Calculated properties

- intermetallic Pt₄Cd₂InGa (P4/mmm, No. 123): BEEF-vdW energy of formation -0.40 eV per atom
- CdInLaTeSe₂ (Pm, No. 6): hybrid DFT (HSE06) calculated band gap 1.77 eV
- intermetallic La₃Ni₂Sn₇ (Cmmm, No. 65), uniaxially strained by -0.8% along [010]: DFT (r2SCAN) lattice constant a 4.630 Å, lattice constant b 27.55 Å, lattice constant c 4.645 Å, density 7.649 g/cm³, mean distance to the nearest neighbour 2.794 Å, shortest distance from La to its first shell of neighbours 3.279 Å
- hafnium silicon telluride (P4/nmm, No. 129): DFT-PBEsol density 8.818 g/cm³, mean distance to the nearest neighbour 2.745 Å, lattice constant a 3.642 Å, lattice constant c 9.489 Å, mean distance from the Te site to its 4 nearest neighbours 2.890 Å [measured: density = 8.47 g/cm³ (calculated from lattice parameters), a = 3.67, c = 9.73 Å]
- RuI3 (P-31m): hybrid DFT (HSE06) net moment 0.25 μB per atom
- potassium indium hydride (K₂InH₅) (P4/mmm, No. 123): DFT (r2SCAN) bulk modulus 18 GPa
- magnesium telluride (F4̄3m, No. 216), under 4.5 GPa pressure: DFT (r2SCAN) volume 30.6 Å³ per atom [measured: MgTe (P63mc) at ambient pressure: volume = 33.00 Å³/atom (diffraction)]
- intermetallic MnNiGa₄ (P4/mmm, No. 123): WC density of states within about 0.2 eV of the Fermi level 0.499 states/eV per atom, spin polarisation near the Fermi level -18.96 %, largest spin moment on one atom 2.564 μB
- indium silver cobalt antimonide (In₃Ag₂Co₂Sb₃) (P3m1, No. 156), uniaxially strained by -3.6% along [11̄00]: DFT-PBEsol (remark: doubtful) energy relative to the unstrained cell 4.663 meV/atom
- indium gold antimonide (InAuSb) (F4̄3m, No. 216): SevenNet-0 (machine-learned potential) bulk modulus 49 GPa
- CoPtFe6 (P-6m2): EAM (force field) (remark: not the ground state) elastic constant C44 41.49 GPa, Poisson's ratio (Hill average) 0.408, longitudinal speed of sound in a polycrystal 4.207 km/s, transverse speed of sound in a polycrystal 1.658 km/s, elastic Debye temperature 247.1 K
- Sn₃Se₂Te (P3̄m1, No. 164), initial symmetry P3̄m1: hybrid DFT (HSE06) calculated band gap 0.00 eV